Simulation summary

| formula | symmetry | system | theory | theoretical band gap [eV] | experimental value |
|---|---|---|---|---|---|
| orthorhombic Ag$_3$Sn(100) slab | Pmmn, orthorhombic | slab thickness = 7.1 Å | DFT-PBE | 0.0 | bulk Ag3Sn (Pmmn): band gap = 0 eV (a metal, no gap) |
| GaP | - | thin (11$\bar{2}$0)-oriented layer, about 8 Å thick, with antimony in place of the outermost phosphorus | DFT-PBEsol | 1.2 | - |
| Na3N | P6/mmm | - | RPBE+D3 | 0.0 | - |
| 2H-SiGe(10$\bar{1}$0) slab | - | 6.8 Å thick hydrogen-passivated film | DFT-PBE | 1.1 | Si0.5Ge0.5 (alloy, amorphous): optical gap = 1.45 eV (film, hydrogenated a-Si,Ge:H, about 50 at.% Ge, glow discharge, Tauc plot) |
| BN | P-6m2 | sheet, 3 layers | non-SCC DFTB+LJ (tight binding) | 3.9 | BN (P-6m2): optical gap = 5.83 eV (film, 1 layer, UV-vis absorption) |
| rhombohedral MoSeTe | R3m, rhombohedral | 2D slab, 2-layer slab | HSE06@PBE | 1.2 | - |
| monoclinic BaCa$_5$(010) slab | C2/m, monoclinic | slab thickness = 12.0 Å | DFT-PBE | 0.0 | - |
| rhombohedral LaI$_3$ | R$\bar{3}$, rhombohedral | - | DFT (LDA) | 2.7 | LaI3 (Cmcm): band gap = 3.3 eV |
| MoReS4 | Pmma | - | PBE+D3(BJ) | 0.0 | - |
| wurtzite ZnO(11$\bar{2}$0) slab | - | slab thickness = 9.9 Å | HSE06@PBE | 2.8 | bulk ZnO (P63mc): band gap = 3.2 eV (bulk) |
| hexagonal InAlO$_3$(10$\bar{1}$0) slab | P6$_3$/mmc, hexagonal | slab thickness = 5.6 Å | HSE06@PBE | 3.2 | - |
| rhombohedral Tl$_2$GeCl$_3$I$_3$ | R3m, rhombohedral | - | DFT-r2SCAN | 0.4 | - |
| triclinic Al$_5$In$_3$P$_4$As$_4$ | P1, triclinic | - | SCAN | 1.7 | - |
| rhombohedral LiInO$_2$ | R$\bar{3}$m, rhombohedral | - | PBE0@PBE | 4.6 | LiInO2 (tetragonal, I41/amd): band gap = 4.0 eV (powder, UV-vis diffuse reflectance) |
| MgCdCl2Br2 | No. 8 | sheet, 3 layers | DFT-HSE06 | 4.7 | - |
| tetragonal SrSbBi | P4/nmm, tetragonal | - | DFT-PBEsol | 0.0 | - |